DFT (PBEsol) run on Cu2 Na2 O6 Te1 in C2/m, #12, +0.5% strain applied along the [001] axis finished: cell volume per atom = 12.5 Å3/atom; vs experimental value: unstrained Cu2 Na2 O6 Te1 (C2/m): volume 12.23 Å³/atom (200 K, diffraction)
rigid-ion Morse (force field) run on Sr2ZrSnO6 in P4mm finished: cell volume per atom = 14.0 Å3/atom